DFT results

Compound, Symmetry, System, measured, Method, Result
Cd1 Cu4 S8 Sn2 Zn1, "P-42m, #111", "(001)-plane biaxial strain: +1%, cell clamped out of plane", -, HSE06, calculated VBM–CBM gap 1.06 eV
cubic CsPbF3, Pm-3m, -1% uniaxial strain along [111], "unstrained CsPbF3 (Pm-3m): a = 4.803 Å (298 K, neutron powder diffraction), density = 6 g/cm³", LDA, lattice constant a 4.715 Å; crystal density 6.292 g/cm³; mean nearest-neighbour distance 2.550 Å; minimum first-shell distance around F 2.357 Å; longest center-to-vertex distance in the F coordination polyhedron 2.357 Å; average transverse strain 0.414 %
theta-dinickel silicide, -, -, volume = 10.51 Å³/atom (diffraction), PBEsol, atomic volume 10.6 A^3/atom
O1 Pt1 S1, "P3m1, #156", -, -, LDA, calculated VBM–CBM gap 0.51 eV
Ge1 Nb2 Ni3, "P63/mmc, #194", -, -, PBE, magnetic moment per atom 0.34 μB per atom
BaSrTi2O6, Pmm2, -, "BaSrTi2O6 (alloy, Pm-3m): smallest direct gap = 3.96 eV (film, optical transmittance)", HSE06, "calculated direct gap Eg,dir 3.599 eV"
NbTe2 (niobium ditelluride), -, "2D slab, using the VTe2 cell parameters", -, PBE, electronic density of states near the Fermi level (within about 0.2 eV) 0.753 states/eV per atom
F3 Mo1 N3 W1, "Cm, #8", ε_biax = +2.4% in the (100) plane, -, PBEsol, lattice constant a 7.777 Å; cell length b 8.176 Å; c-axis length 4.038 Å; crystal density 4.900 g/cm³; mean nearest-neighbour distance 1.859 Å; minimum first-shell distance around N 1.696 Å